Calculated properties

Calculations on La₇Lu (space group Fm3̄m) with PBEsol, Reuss's bound at 300 K yield a Reuss bulk modulus at 300 K by PBEsol of 28.9 GPa.
With PBEsol, Reuss's bound at 300 K, we obtain for Nb₃Te₄ (space group P6₃/m) a Reuss bulk modulus at 300 K by PBEsol of 64.6 GPa. Measurements on it find a bulk modulus of 70 GPa (synchrotron powder X-ray diffraction in a diamond anvil cell).
Calculations on rock-salt NdSe (space group Fm-3m) with PBEsol, Reuss's bound at 300 K yield a Reuss bulk modulus at 300 K by PBEsol of 78.8 GPa.
With PBEsol, Reuss's bound at 300 K, we obtain for tetragonal platinous oxide a Reuss bulk modulus at 300 K by PBEsol of 199 GPa.